1. cubic Mg₂Sn: r2SCAN lattice constant a 6.750 Å, mass density 3.614 g cm⁻³, mean nearest-neighbour distance 2.923 Å; vs experimental value: a = 6.765 Å (antifluorite, 298 K), density = 3.53 g/cm³ (298 K)
2. Sr₂TiFeO₆ in Fm-3m: WC (remark: doubtful) density of electronic states g(E) within roughly 0.2 eV on either side of the Fermi level 0.341 states/eV per atom, spin polarization near the Fermi level -98.81 %, largest local spin magnetic moment μ_spin 1.647 Bohr magnetons
3. Zn₂AsF in R3m: PBEsol density of electronic states g(E) within roughly 0.2 eV on either side of the Fermi level 0.044 states/eV per atom
4. BiScO₃ in R3c: HSEsol calculated lowest direct band-gap energy E_dir 4.215 eV
5. PtGe₃Se₂Te₂ in C2/m: PBE calculated bandgap 0.00 eV
6. TiMoTe4 in P21/m, +3% biaxial strain in the (001) plane, other dimensions held: PBE+D3(BJ) density of electronic states g(E) within roughly 0.4 eV on either side of the Fermi level 0.480 states/eV per atom, ΔE vs. the undeformed cell 17.64 meV per atom, ⟨σ∥⟩ (tension positive) 3.749 GPa
7. CuO in P42/mmc: r2SCAN (remark: without LO-TO splitting) highest phonon wavenumber at q = 0 (without LO–TO splitting) 537 cm⁻¹; vs experimental value: CuO (monoclinic (tenorite), C2/c): highest zone-centre phonon = 625 cm⁻¹ (powder, 300 K, Raman spectroscopy)
8. wurtzite CdS, +1% equibiaxial strain in (0001): LDA (remark: without LO-TO splitting) highest phonon wavenumber at q = 0 (without LO–TO splitting) 316 cm⁻¹; vs experimental value: CdS (F-43m): highest zone-centre phonon = 246 cm⁻¹ (film, 4.1 nm, 100 K, in situ resonant Raman)
9. InPO₄ in P3₁21, sheared by +4.5% between the [1-100] and [11-20] axes: HSE06@PBE calculated lowest direct band-gap energy E_dir 5.091 eV
10. Mg3Au3GaSb in R3m: PBE mass density 8.534 g cm⁻³, mean nearest-neighbour distance 2.742 Å, lattice constant a 4.530 Å, cell length c 28.10 Å, first-shell ⟨d⟩ at the Mg site 3.098 Å
11. SrCaRu2O6 in Imm2: r2SCAN atomic volume 11.9 Å^3/atom
12. HfTi₂C₃ in P-3m1: PBE lowest zone-center optical phonon frequency (negative if imaginary) 159.7 cm⁻¹